Simulation summary

* ordered ScZrFeSi₁.₅Ge₀.₅ in Cm, monoclinic: r2SCAN mean density of states in a window of roughly ±0.4 eV centred on EF 0.628 states/eV per atom, alloy formation enthalpy from the C2/m parent compounds ScZrFeGe₂ and ScZrFeSi₂ 17.40 meV per atom
* PtPS in P2₁3, cubic: HSE06 mean density of states in a window of roughly ±0.4 eV centred on EF 0.390 states/eV per atom
* ordered NiSe₀.₅S₁.₅, nanosheet: r2SCAN EA 5.25 eV
* SnIn₃ in Pm-3m, cubic, (111)-oriented surface, 5.4 Å slab: LDA (remark: doubtful) vacuum work function 4.32 eV
* Pd2Bi in P-62m, (10-10) surface, 13.3 Å film: r2SCAN E_surf 0.86 J m⁻²
* Mn₂PbBr₆ in C2/m, monoclinic: TASK magnetization M 1.11 μB/atom
* MoYN₃ in Ama2, orthorhombic: PET-OMat-S (machine-learned potential) cell volume per atom 14.8 Å³ per atom
* In₅Zr₂Mg in Pbam, orthorhombic, Pb_{In} center (site 2 of 3), substitution level 1/20: TM (remark: doubtful: it includes the strain energy of another functional's geometry) ΔE_sub 0.84 eV
* iron distannide (FeSn₂) in I4/mcm, tetragonal: SevenNet-l3i5 (machine-learned potential) (remark: not the ground state) cell volume per atom 19.1 Å³ per atom; vs measured: volume 18.92 Å³/atom (295 K, diffraction)
* MnLiKCl₆ in P312, trigonal: HSE06 computed largest energy gap near the Fermi level 2.398 eV, computed energy separation between the highest filled and lowest empty states 2.398 eV, largest atomic spin magnetic moment 3.243 μ_B
* Al₂MgSe₄ in R-3m, rhombohedral, nanosheet, 1L nanosheet: HLE17 me* 0.22 m0
* MgRbSbBr₆ in P312, trigonal, (11-20)-oriented surface, 10.6 Å slab: PBEsol EA 3.95 eV
* rutile-type chromium(IV) oxide, (100)-oriented surface, 4.4 Å slab: vdW-DF-cx vacuum work function 5.76 eV
* Sc6ZrSe8 in I4/mmm: SCAN mean density of states in a window of roughly ±0.4 eV centred on EF 0.564 states/eV per atom
* ordered Mg₀.₄Cd₀.₂Zn₀.₄O in I-4m2, tetragonal, Y_{Mg} center, substitution level 1/10: PET-OMat-S (machine-learned potential) ΔE_sub -1.72 eV
* NbNi2Al in P4/mmm, Au substituting for Ni, 12.5% Au: r2SCAN a-axis length 2.806 angstrom, unit cell dimension c 6.780 angstrom, average nearest-neighbor distance at the 13-coordinate dopant site 2.748 angstrom, volume change per atom 3.863 %
* FeHf₄Si in P4/mcc, tetragonal: SevenNet-l3i5 (machine-learned potential) cell volume per atom 18.6 Å³ per atom
* MnCr₂ in P-3m1, trigonal, (10-11)-oriented surface, 9.9 Å slab: r2SCAN vacuum work function 3.98 eV
* Sn₄AgPt₃Ba₂ in P-4m2, tetragonal, neutral Sn_{Pt} center (5-fold site), 30-atom supercell: PBEsol mean density of states in a window of roughly ±0.4 eV centred on EF 0.492 states/eV per atom
* In2Ga5Sb7 in P1, neutral Ga-on-In antisite (site 1 of 2), 28-atom cell, from the pure elements: HSE06 (remark: doubtful: it includes the strain energy of another functional's geometry) ΔEf -0.08 eV
* VSc₂AsO₈ in I-4m2, tetragonal: PBEsol Debye temperature from elastic constants 566.5 K
* Al₁₆Ir₇Ti₆ in Fm-3m, cubic, Ta_{Ti} center, substitution level 1/6: HSE06 ΔE_sub -0.04 eV
* Ti2TaMo2 in R-3m, neutral Ti vacancy, 35-atom cell: r2SCAN mean outward relaxation of the nearest neighbours around the defect -0.020 angstrom, maximum atomic displacement in the host lattice 0.131 angstrom
* CrMo₂W in P4mm, tetragonal: r2SCAN formation enthalpy 0.11 eV atom⁻¹